formula & space group & method & result & expt. \\
\hline
beta-NaGaO$_{2}$ & - & DFT-PBE & ΔH$_{f}$ -1.85 eV per atom & - \\
NaV2O5 & Cmcm & r2SCAN+U & magnetic moment per atom 0.00 μB/atom & - \\
FeVO3 & R-3 & r2SCANh & theoretical smallest direct band-gap energy E$_{g}$,dir 1.22 eV; density ρ 5.14 g cm⁻³ & - \\
AlGe$_{2}$ & P4$_{2}$/ncm, No. 138 & DFT (r2SCAN) & ΔH$_{f}$ 0.19 eV per atom & - \\
Sc$_{2}$Fe$_{17}$ & R-3m, No. 166 & DFT (r2SCAN) & mean atomic volume 13.2 Å3/atom & - \\
P$_{3}$N$_{5}$ & Imm2, No. 44 & DFT-PBE & modulus of elasticity in shear 102 GPa; Young modulus 250 GPa & - \\
Na$_{3}$Cu$_{2}$V$_{3}$F$_{22}$ & P-1, No. 2 & r2SCAN+U+rVV10 & ΔH$_{f}$ -2.68 eV per atom & - \\
perovskite RbMnF$_{3}$ & - & hybrid DFT (HSE06) & redshift of the HSE06 gap E$_{g}$ upon FM alignment of the moments 1.37 eV; HSE06 electronic gap with all magnetic moments aligned parallel 4.11 eV & - \\
Li$_{2}$BaCr$_{2}$O$_{8}$ & R-3, No. 148 & DFT (r2SCAN) & magnetic moment per atom 0.00 μB/atom & - \\
Cs$_{3}$Au$_{3}$Sb$_{2}$ & Cmcm, No. 63 & DFT (r2SCAN) & magnetic moment per atom 0.00 μB/atom & - \\
Ba$_{7}$Mo$_{2}$Tc$_{4}$O$_{21}$ & R-3m, No. 166 & r2SCAN+U & mean atomic volume 13.5 Å3/atom & - \\
NaLi$_{2}$ScS$_{3}$ & P3m1, No. 156 & DFT (r2SCAN) & density ρ 2.23 g cm⁻³; cohesive energy (E$_{coh}$) 4.13 eV per atom & - \\
Ba2ScMoO6 & Fm-3m & DFT-PBE & ΔH$_{f}$ -2.83 eV per atom & - \\
W$_{2}$CoIr$_{4}$Ga & P4/mmm, No. 123 & DFT (r2SCAN) & density ρ 18.45 g cm⁻³; cohesive energy (E$_{coh}$) 6.78 eV per atom; total DOS at the Fermi energy 0.41 per eV per atom & - \\
KMnF$_{4}$ & Cmc2$_{1}$, No. 36 & r2SCAN+U & ΔH$_{f}$ -2.93 eV per atom & - \\
V$_{3}$PdC & Pm-3m, No. 221 & DFT (r2SCAN) & maximum atomic magnetic moment μ$_{max}$ 0.78 μB; magnetization 0.00 T; magnitude of the spin polarisation P at the Fermi energy 0.0 %; min(E$_{non}$-FM) − E$_{FM}$ -7 meV per magnetic atom & - \\
PdTa2S6 & C2/m & DFT (r2SCAN) & theoretical bandgap energy 0.00 eV & PdTa2S6 (C2/m): band gap = 0.82 eV (nanostructure, 3 layers) \\
Li2TcO3 & C2/m & DFT-PBE & ΔH$_{f}$ -1.77 eV per atom & - \\
Ge(SeO$_{3}$)$_{2}$ & P2$_{1}$/c, No. 14 & DFT (r2SCAN) & magnetic moment per atom 0.00 μB/atom & - \\
W$_{3}$CrSi$_{8}$ & P4/mmm, No. 123 & DFT (r2SCAN) & density ρ 8.79 g cm⁻³; energy above the convex hull of competing phases 21 meV atom⁻¹; cohesive energy (E$_{coh}$) 5.67 eV per atom; total DOS at the Fermi energy 0.07 per eV per atom & - \\
Sr$_{3}$MnO$_{4}$ & Fmmm, No. 69 & r2SCAN+U & mean atomic volume 16.9 Å3/atom & - \\
RaCa$_{5}$Bi$_{4}$ & P-3m1, No. 164 & r2SCAN+rVV10 & magnetic moment per atom 0.00 μB/atom & - \\
BaMn2Sb2 & I4/mmm & DFT (r2SCAN) & mean atomic volume 28.2 Å3/atom & - \\
ScHBrCl & P6$_{3}$mc, No. 186 & r2SCAN+rVV10 & ΔH$_{f}$ -1.71 eV per atom & - \\
BaTh2SeS4 & I4/mcm & DFT (r2SCAN) & density ρ 6.28 g cm⁻³; energy above the convex hull of competing phases 94 meV atom⁻¹; cohesive energy (E$_{coh}$) 5.80 eV per atom & - \\
Li$_{4}$CuAlSe$_{4}$ & P-1, No. 2 & r2SCAN+rVV10 & density ρ 3.90 g cm⁻³; energy above the convex hull of competing phases 21 meV atom⁻¹; cohesive energy (E$_{coh}$) 3.66 eV per atom & - \\
ZnCoO$_{2}$ & Pna2$_{1}$, No. 33 & r2SCAN+U & maximum altermagnetic splitting ΔE$_{max}$ 0.03 eV; mean altermagnetic band splitting 0.007 eV; altermagnetic (AM) stabilisation energy ΔE = min(E$_{non}$-AM) − min(E$_{AM}$) 2.4 meV per magnetic atom & - \\
Ir2Cu5Al8 & P4/mmm & DFT (r2SCAN) & theoretical bandgap energy 0.00 eV & - \\
BaP$_{2}$N$_{4}$ & Imm2, No. 44 & DFT (r2SCAN) & clamped-ion permittivity ε$_{∞}$ computed with the r2SCAN functional 4.33 & - \\
SrZnOS & P6$_{3}$mc, No. 186 & DFT-PBE & theoretical smallest direct band-gap energy E$_{g}$,dir 2.48 eV & - \\
Sc$_{2}$TiO$_{5}$ & Cc, No. 9 & r2SCAN+rVV10 & ΔH$_{f}$ -3.69 eV per atom & - \\
RbZnSb & P6$_{3}$/mmc, No. 194 & hybrid DFT (HSE06) & theoretical bandgap energy 1.27 eV & - \\